{"formula": "Hf3TiC4", "sg": "R-3m", "xc": "DFT (r2SCAN)", "shear modulus G [GPa]": 190, "Young's modulus [GPa]": 454}
{"formula": "LiSb3O4Cl2", "sg": "Amm2", "xc": "DFT (r2SCAN)", "mass per unit volume [g cm⁻³]": 5.09, "E_hull (compound itself excluded from the hull) [meV atom⁻¹]": 26, "E_coh per atom [eV per atom]": 3.81}
{"formula": "Dy4NiZn", "sg": "F-43m", "xc": "PBEsol+DMFT at 600 K with a fixed double counting, paramagnetic", "remark": "4f levels left out; 4f moments left out", "band gap of the paramagnetic state from DMFT [eV]": 0.0, "m*/m_band (DMFT)": 1.02, "γ per formula unit (DMFT) [mJ/(mol K²)]": 13.3, "largest equal-time local moment along one axis in DMFT [μB]": 1.02, "maximum single-axis long-lived local moment of the paramagnetic phase from DMFT [μB]": 0.04}
{"formula": "Fe3Al", "sg": "Fm-3m", "xc": "OFR2", "magnetization M [μB/atom]": 1.5, "measured": "saturation moment per atom = 1.3 μB"}
{"formula": "Sr2WO5", "sg": "P1", "xc": "hybrid DFT (HSE06)", "calculated direct band gap [eV]": 3.92, "mass per unit volume [g cm⁻³]": 5.50, "E_hull (compound itself excluded from the hull) [meV atom⁻¹]": 78, "measured": "Sr2WO5 (Pna21): band gap = 4.0 eV (powder, UV-vis diffuse reflectance)"}
{"formula": "Ga2SbAs", "sg": "I-42d", "xc": "r2SCAN+rVV10", "shear modulus G [GPa]": 41, "Young's modulus [GPa]": 101}
{"formula": "MgBeSe2", "sg": "I-42d", "xc": "G0W0@r2SCAN, before the exciton", "calculated QP gap Eg (G₀W₀, no e–h interaction) [eV]": 4.54}
{"formula": "Zn2GeS4(101) slab", "sg": "I-42m", "xc": "DFT (r2SCAN)", "surface energy per unit area [J/m^2]": 0.4}
{"formula": "P2-type NaCoO2", "xc": "hybrid DFT (HSE06)", "calculated direct band gap [eV]": 4.18}
{"formula": "Rb4H4Te2O10·10H2O", "sg": "P-1", "xc": "derived from the RPA on the volume (on r2SCAN's orbitals)", "ρ_RPA [g cm⁻³]": 2.938}
{"formula": "LiFeGeO4", "sg": "Imma", "xc": "r2SCAN+U", "ΔHf [eV per atom]": -1.9}
{"formula": "Mn6CoRu", "sg": "P4/mmm", "xc": "DFT (r2SCAN)", "compression modulus [GPa]": 113}